First-principles data

Q: What does GW (G0W0@r2SCAN) give for As3 Ge2 Li1 (space group Cc, monoclinic)?
A: The computed band-gap energy is 0.82 eV.

Q: What does HSE06 give for lithium bifluoride (space group Pmn2_1, orthorhombic)?
A: The computed band-gap energy is 10.10 eV.

Task: estimate the HSE06 result for MgSnN2 (space group Pna21).
Answer: computed band-gap energy 2.30 eV
Measurements on MgSnN2 (alloy, Fm-3m) find a band gap of 2.3 eV.

Task: estimate the HSE06 result for byströmite (magnesium antimonate).
Answer: computed band-gap energy 3.20 eV
Measurements on it find an optical gap of 4.05 eV (the middle of three measurements from 3.86 to 4.3 eV, at an unstated temperature).

Task: estimate the r2SCAN result for As1 Pd1 S1 (space group P2_13, cubic).
Answer: computed band-gap energy 0.00 eV

Task: estimate the r2SCAN+rVV10 result for C4 Hg1 Sr1 (space group P6/mmm, hexagonal).
Answer: computed band-gap energy 0.00 eV

Task: estimate the r2SCAN result for K4SeS (space group I41/amd).
Answer: computed band-gap energy 2.64 eV

Q: What does DD-r2SCANH with spin-orbit coupling give for Be1 O2 Sr1 (space group R-3c, rhombohedral)?
A: The computed band-gap energy is 7.25 eV.

Task: estimate the r2SCAN+rVV10 result for Ag1 Cs1 Te1 (space group Pmma, orthorhombic).
Answer: computed band-gap energy 1.78 eV

Q: What does GW (G0W0@r2SCAN) give for barium antimonate (space group P-31m, trigonal)?
A: The computed band-gap energy is 5.65 eV.

Task: estimate the HSE06 with spin-orbit coupling result for Hg1 P2 Pd2 S2 (space group P2_1/c, monoclinic).
Answer: computed band-gap energy 1.20 eV

Q: What does GW (G0W0@r2SCAN) give for H2 K1 Na1 (space group R-3m, rhombohedral) (start: r²SCAN)?
A: The computed band-gap energy is 6.21 eV.

Q: What does r2SCAN give for sodium lanthanum oxide (space group R-3m, rhombohedral)?
A: The computed band-gap energy is 4.66 eV.

Q: What does GW (G0W0@r2SCAN) give for Ge1 Te4 Zr1 (space group Cmc2_1, orthorhombic) (start: r²SCAN)?
A: The computed band-gap energy is 0.78 eV.
As measured, Ge1 Te4 Zr1 (Cmc21) has a band gap of 0.5 eV (photoresponse onset).

Task: estimate the HSE06 result for Be1 F1 H1 O1 (space group Pna2_1, orthorhombic).
Answer: computed band-gap energy 9.02 eV

Task: estimate the HSE06 result for Be3 Te4 Zn1 (space group P-43m, cubic).
Answer: computed band-gap energy 2.71 eV

Task: estimate the r2SCAN result for Pa14Ni8Cu42Al (space group P-6).
Answer: computed band-gap energy 0.00 eV

Q: What does HSE06 give for Cl2 Cs2 F2 Pd1 (space group Cmmm, orthorhombic)?
A: The computed band-gap energy is 3.47 eV.

Q: What does HSE06 give for Al1 Si1 Te3 (space group P-31m, trigonal)?
A: The computed band-gap energy is 1.61 eV.

Q: What does r2SCAN+rVV10 give for Cs1 Li1 Te1 (space group Pmma, orthorhombic)?
A: The computed band-gap energy is 2.05 eV.

Task: estimate the optB86b-vdW result for As1 Li1 Sr1 (space group Pnma, orthorhombic).
Answer: computed band-gap energy 1.11 eV

Q: What does r2SCAN+rVV10 give for As2 Re1 Rh1 Te2 (space group P2_12_12, orthorhombic)?
A: The computed band-gap energy is 0.46 eV.

Q: What does r2SCAN+rVV10 give for CaCuZnP2 (space group P2/m)?
A: The computed band-gap energy is 0.00 eV.

Task: estimate the r2SCAN+rVV10 result for LaAsSe (space group Pnma).
Answer: computed band-gap energy 0.00 eV

Q: What does HSE06 give for Cd6 O20 Te1 Ti6 (space group P1, triclinic)?
A: The computed band-gap energy is 3.90 eV.

Q: What does GW (G0W0@r2SCAN) give for Cl2 Pd2 S1 (space group I4_1/amd, tetragonal)?
A: The computed band-gap energy is 1.93 eV.

Q: What does r2SCAN+rVV10 give for orthoboric acid (space group R-3, rhombohedral)?
A: The computed band-gap energy is 6.56 eV.

Task: estimate the r2SCAN result for Ba2 H5 Ru1 (space group I4mm, tetragonal).
Answer: computed band-gap energy 0.00 eV

Task: estimate the HSE06 result for Al1 K1 O4 Si1 (space group P31c, trigonal).
Answer: computed band-gap energy 6.34 eV

Q: What does DD-RSH-CAM with spin-orbit coupling give for α-tin monoselenide (space group Pnma, orthorhombic)?
A: The computed band-gap energy is 0.94 eV.
As measured, SnSe (Pnma) has a band gap of 0.9 eV (approximate).

Task: estimate the r2SCAN result for EuB6 (space group Pm-3m).
Answer: computed band-gap energy 0.00 eV

Q: What does HSE06 give for Ba1 O8 P2 Te1 (space group C2/m, monoclinic)?
A: The computed band-gap energy is 4.20 eV.